formula  symmetry  system  functional  remark  result  experimental value
1T-nickel ditelluride  -  -  DFT-LDA  doubtful: it includes the strain energy of another functional's geometry  energy of formation -0.22 eV/atom  formation enthalpy -21 kcal/mol (298 K)
body-centered cubic zirconium  -  -  DFT (PBEsol)  -  volume 21.8 Å³/atom  volume 23.72 Å³/atom (diffraction)
MoW₅Ta₆  #71  -  MACE-MPA-0 (machine-learned potential)  -  volume 17.1 Å³/atom  -
C₁₀H₃₄N₄Li₂O₂₂P₄  #2  -  DD-r2SCANH  -  calculated smallest direct gap 7.667 eV  -
ZrSc₈P₆  #148  at p = 1.5 GPa  DFT-LDA  -  calculated band gap 0.00 eV  -
PtCo₂PdGe₂  #38  -  MACE-MPA-0 (machine-learned potential)  -  volume 13.8 Å³/atom  -
α-zinc pyrovanadate  #15  at p = 3 GPa  r2SCAN meta-GGA  -  longest distance from V to its first shell of neighbours 1.760 Å; change in volume -5.617 %  -
Mo4IrRhAl6  P-3m1  -  r2SCAN meta-GGA  -  density of states within about 0.4 eV of the Fermi level 0.475 states/eV per atom  -
Pb5CdSe3Te3  P3m1  -  HSE06 hybrid DFT  -  volume 30.7 Å³/atom  -
Sn₂HfBaO₆  #99  -  HSE06 hybrid DFT  -  calculated smallest direct gap 4.332 eV  -
CaIn₂F₄  #139  -  rev-vdW-DF2  -  density 4.714 g/cm³; mean distance to the nearest neighbour 2.400 Å; lattice constant a 3.929 Å; lattice constant c 15.77 Å; mean distance from the Ca site to its 8 nearest neighbours 2.383 Å  -
PdY₈  #189  under biaxial strain of -1.6% in the (0001) plane  TASK  -  density of states within about 0.2 eV of the Fermi level 1.057 states/eV per atom  -
CoPdO₂ delafossite  -  uniaxial ε_[0001] = +2%, ε_⊥ = 0  HSE06 hybrid DFT  -  density of states within about 0.2 eV of the Fermi level 0.082 states/eV per atom; energy relative to the unstrained cell 7.864 meV/atom; uniaxial stress, positive in tension 12.12 GPa  -
PdMn₂Hf₃  #123  under biaxial strain of -1% in the (110) plane  r2SCAN meta-GGA  -  lattice constant a 3.188 Å; lattice constant c 9.503 Å; density 12.93 g/cm³; mean distance to the nearest neighbour 2.689 Å; shortest distance from Hf to its first shell of neighbours 2.639 Å; longest distance from Hf to its first shell of neighbours 3.188 Å  -
hexagonal La2O3  P-3m1  +1.5% shear strain between [1-100] and [0001]  HSE06 hybrid DFT  doubtful  hole mass (harmonic mean over directions) 1.575 m_e  -
BiVTi₂Zr₄  #38  -  r2SCAN meta-GGA  -  volume 20.6 Å³/atom  -
ScPd2Sb  Immm  -  HSE06 hybrid DFT  -  volume 17.6 Å³/atom  -
FeAl₅V₂  #65  at p = 10 GPa  MS-PBEl  -  density of states within about 0.2 eV of the Fermi level 0.361 states/eV per atom; spin polarisation near the Fermi level -46.28 %; largest spin moment on one atom 2.635 μB  -
Ga₄InHgSe₈  #111  under biaxial strain of -0.5% in the (001) plane  CHGNet 0.3.0 (machine-learned potential)  -  volume 27.2 Å³/atom  -
WAs  #63  under biaxial strain of -3% in the (001) plane  SCAN  -  density of states within about 0.4 eV of the Fermi level 0.571 states/eV per atom  -
AgKGe₂H₆  #6  -  PET-OMat-S (machine-learned potential)  -  energy of formation 0.06 eV/atom  -
SnNiAuAg  #156  -  DFT (PBEsol)  -  energy of formation 0.13 eV/atom  -
WSr₃S₆  #12  -  rSCAN  doubtful: it includes the strain energy of another functional's geometry  energy of formation -1.50 eV/atom  -
lead zirconate titanate 50/50  #25  under biaxial strain of +1.5% in the (001) plane  MACE-MPA-0 (machine-learned potential)  -  volume 14.5 Å³/atom  -